First-principles data

At the PBEsol level, Y2MoN2O2 (P-6m2) shows a formation energy per atom of -1.90 eV atom⁻¹.
At the MACE-MPA-0 (machine-learned potential) level, NiPt (P-6m2) shows a formation energy per atom of -0.01 eV atom⁻¹. Experiment gives NiPt (P4/mmm) a formation enthalpy of -19 kJ/mol (298 K, calorimetry).
At the PBE+D3 level, SnSSe (C2) (ordered variant in C2) (remark: doubtful: it relaxed to a cell whose proportions differ from the given one's by over 8%) shows a formation energy per atom of -0.31 eV atom⁻¹.
According to PBEsol, ε1-copper germanide has a formation energy per atom of -0.04 eV atom⁻¹.
At the PBE level, Mo4Co2C (Fd-3m) shows a formation energy per atom of -0.08 eV atom⁻¹.
At the r²SCAN level, In5GaAs6 (P-4m2) shows a formation energy per atom of -0.39 eV atom⁻¹.
According to PBEsol, AlInP2 (P3m1) has a formation energy per atom of -0.17 eV atom⁻¹.
According to PET-MAD-S 1.6 (machine-learned potential), K6NbPSe8 (R3) has a formation energy per atom of -1.19 eV atom⁻¹.
At the r²SCAN level, HfTaSi3Ge (Cm) shows a formation energy per atom of -0.34 eV atom⁻¹.
According to r²SCAN, Ru2CoNiSi8 (P4mm) (remark: doubtful: it includes the strain energy of another functional's geometry) has a formation energy per atom of -0.33 eV atom⁻¹.
According to PBE, Ga3P2As (Cm) (ordered variant in Cm) has a formation energy per atom of -0.39 eV atom⁻¹.
At the PBEsol level, TaW2 (I4/mmm) shows a formation energy per atom of -0.11 eV atom⁻¹.
At the LDA level, ZrAg (R-3m) shows a formation energy per atom of 0.04 eV atom⁻¹.
At the PBEsol level, AuIn2Sb2 (C2/c) shows a formation energy per atom of -0.08 eV atom⁻¹.
At the r²SCAN level, SnZnSe2 (R-3m) (remark: doubtful: it includes the strain energy of another functional's geometry) shows a formation energy per atom of -0.43 eV atom⁻¹.
According to r²SCAN, CaNTe3 (R-3) (remark: doubtful: it includes the strain energy of another functional's geometry) has a formation energy per atom of -0.17 eV atom⁻¹.
According to r²SCAN, SnPtS4 (P2/m) (remark: doubtful: it includes the strain energy of another functional's geometry) has a formation energy per atom of -0.49 eV atom⁻¹.
At the PBE+rVV10L level, SnSeTe (P-3m1) shows a formation energy per atom of -0.14 eV atom⁻¹.
At the PBE level, NbSiC2 (P-3m1) (remark: doubtful: it includes the strain energy of another functional's geometry) shows a formation energy per atom of 0.13 eV atom⁻¹.
At the LDA level, Li2Ga (P-62m) shows a formation energy per atom of -0.27 eV atom⁻¹. As measured, Li2Ga (Cmcm) has a formation enthalpy of -73.8 kJ/mol (by direct reaction calorimetry).
At the r²SCAN level, Pb3HfNb2O9 (Cmmm) shows a formation energy per atom of -2.41 eV atom⁻¹.
According to rev-vdW-DF2, PbSnAs2 (R3m) has a formation energy per atom of 0.07 eV atom⁻¹.
At the r²SCAN level, Pb2NbTiO6 (P4/mmm) shows a formation energy per atom of -2.37 eV atom⁻¹.
According to r²SCAN, Au5PdSn2 (Pmm2) has a formation energy per atom of -0.10 eV atom⁻¹.
According to r²SCAN, KLaSn2S6 (P4/mmm) (remark: doubtful: it includes the strain energy of another functional's geometry) has a formation energy per atom of -1.00 eV atom⁻¹.
At the LDA level, Cr2Ga (I4/mmm) (remark: doubtful: it includes the strain energy of another functional's geometry) shows a formation energy per atom of -0.06 eV atom⁻¹.
According to r²SCAN, Ti2CTe2 (I4/mmm) (remark: doubtful: it includes the strain energy of another functional's geometry) has a formation energy per atom of -0.60 eV atom⁻¹.
At the r²SCAN level, 2H-silicon carbide (P63mc) (wurtzite starting geometry) (remark: doubtful: it includes the strain energy of another functional's geometry) shows a formation energy per atom of -0.36 eV atom⁻¹. Experimentally, SiC (cubic, beta, F-43m) has a formation enthalpy of -65.3 kJ/mol, or -0.338 eV/atom (298.15 K).
At the PBE level, Co2GeSi (Pmn21) shows a formation energy per atom of -0.35 eV atom⁻¹.
According to LDA, Pb2SnS2Te (Immm) has a formation energy per atom of -0.45 eV atom⁻¹.
According to PBE, GeSi3O8 (P321) (P321 configuration, 50% heteroatomic pairs) has a formation energy per atom of -2.49 eV atom⁻¹.
According to PET-MAD-S 1.6 (machine-learned potential), Mg3Cd4SeTe6 (Cm) has a formation energy per atom of -0.83 eV atom⁻¹.